{"formula": "ZrSe2Br2", "sg": "C2/m", "case": "Nb-on-Zr substitution (Nb_Zr), substituted fraction x = 1/10", "xc": "HSE06+D3", "calculated widest band gap in the vicinity of the Fermi level [eV]": 1.745, "calculated gap between the highest occupied and lowest unoccupied levels [eV]": 1.745, "net spin magnetisation per cell [Bohr magnetons]": 1, "maximum site-projected spin moment [Bohr magnetons]": 0.692}
{"formula": "AlPS4", "sg": "C2/m", "xc": "r2SCAN+rVV10", "calculated widest band gap in the vicinity of the Fermi level [eV]": 2.287, "calculated gap between the highest occupied and lowest unoccupied levels [eV]": 2.287}
{"formula": "cubic CdS", "sg": "F-43m", "case": "C-on-S substitution (C_S), substituted fraction x = 1/16", "xc": "DD-PBE0", "calculated widest band gap in the vicinity of the Fermi level [eV]": 0.865, "calculated gap between the highest occupied and lowest unoccupied levels [eV]": 0.000, "net spin magnetisation per cell [Bohr magnetons]": 2, "maximum site-projected spin moment [Bohr magnetons]": 0.633, "measured": "undoped CdS (sphalerite, F-43m): band gap 2.42 eV (298 K)"}
{"formula": "Mg2V2O7", "sg": "C2/m", "xc": "HSE06 hybrid DFT", "calculated widest band gap in the vicinity of the Fermi level [eV]": 4.156, "calculated gap between the highest occupied and lowest unoccupied levels [eV]": 4.156}
{"formula": "tetragonal LaVO4", "case": "Nb-on-vanadium substitution (Nb_V), substituted fraction x = 1/6", "xc": "r2SCAN meta-GGA", "calculated widest band gap in the vicinity of the Fermi level [eV]": 3.561, "calculated gap between the highest occupied and lowest unoccupied levels [eV]": 3.561, "measured": "undoped LaVO4 (monoclinic monazite, P21/c): band gap 3.5 eV (powder)"}
{"formula": "SnS2", "sg": "I-42d", "case": "Bi-on-Sn substitution (Bi_Sn), substituted fraction x = 1/10", "xc": "evGW@r2SCAN", "remark": "doubtful", "calculated widest band gap in the vicinity of the Fermi level [eV]": 1.552, "measured": "undoped SnS2 (2H): band gap 2.18 eV"}
{"formula": "RbKAu2S2", "sg": "Amm2", "xc": "r2SCAN+D3(BJ)", "calculated widest band gap in the vicinity of the Fermi level [eV]": 2.347, "calculated gap between the highest occupied and lowest unoccupied levels [eV]": 2.347}
{"formula": "Cs2U2O7", "sg": "C2/m", "case": "neutral vacant U site (Va_U), calculated in a cell of 33 atoms", "xc": "HSE06 hybrid DFT", "remark": "doubtful: a hybrid seldom loses a moment, so this one has probably kept a false state from its start", "calculated widest band gap in the vicinity of the Fermi level [eV]": 2.360, "calculated gap between the highest occupied and lowest unoccupied levels [eV]": 0.380, "net spin magnetisation per cell [Bohr magnetons]": 0.000, "maximum site-projected spin moment [Bohr magnetons]": 0.391}
{"formula": "CdGePAs", "sg": "Cc", "xc": "AM05", "calculated widest band gap in the vicinity of the Fermi level [eV]": 0.242, "calculated gap between the highest occupied and lowest unoccupied levels [eV]": 0.242}
{"formula": "InGaAlP3", "sg": "Cc", "case": "neutral vacant Al site (Va_Al), calculated in a cell of 36 atoms", "xc": "HSE06 hybrid DFT", "calculated widest band gap in the vicinity of the Fermi level [eV]": 0.505, "calculated gap between the highest occupied and lowest unoccupied levels [eV]": 0.165, "net spin magnetisation per cell [Bohr magnetons]": 1, "maximum site-projected spin moment [Bohr magnetons]": 0.379}
{"formula": "Cd2SnO4", "sg": "Pbam", "case": "Ge substituting for Cd, 1 in 8", "xc": "r2SCAN meta-GGA", "calculated widest band gap in the vicinity of the Fermi level [eV]": 0.843, "calculated gap between the highest occupied and lowest unoccupied levels [eV]": 0.843}
{"formula": "Ruddlesden-Popper Sr2TiO4", "sg": "I4/mmm", "case": "As-on-O substitution (As_O) (next to 1 Ti), substituted fraction x = 1/20", "xc": "HSE06 hybrid DFT", "remark": "doubtful", "calculated widest band gap in the vicinity of the Fermi level [eV]": 1.198, "measured": "undoped Sr2TiO4 (I4/mmm): band gap 3.52 eV (powder, 295 K, diffuse reflectance)"}
{"formula": "BaTeS3", "sg": "Pnma", "case": "Pb-on-Ba substitution (Pb_Ba), substituted fraction x = 1/8", "xc": "r2SCAN meta-GGA", "calculated widest band gap in the vicinity of the Fermi level [eV]": 2.131, "calculated gap between the highest occupied and lowest unoccupied levels [eV]": 2.131}
{"formula": "ordered ZnS0.5Se0.5", "sg": "Pm", "case": "neutral vacant S site (Va_S) (site 2 of 4), calculated in a cell of 32 atoms", "xc": "DFT-LDA", "calculated widest band gap in the vicinity of the Fermi level [eV]": 1.080, "calculated gap between the highest occupied and lowest unoccupied levels [eV]": 1.080}
{"formula": "Ga7PAs4Sb2", "sg": "C2", "xc": "TASK", "calculated widest band gap in the vicinity of the Fermi level [eV]": 1.027, "calculated gap between the highest occupied and lowest unoccupied levels [eV]": 1.027}
{"formula": "Cd2HgZn3Se6", "sg": "P3m1", "xc": "r2SCAN+rVV10", "calculated widest band gap in the vicinity of the Fermi level [eV]": 0.593, "calculated gap between the highest occupied and lowest unoccupied levels [eV]": 0.593}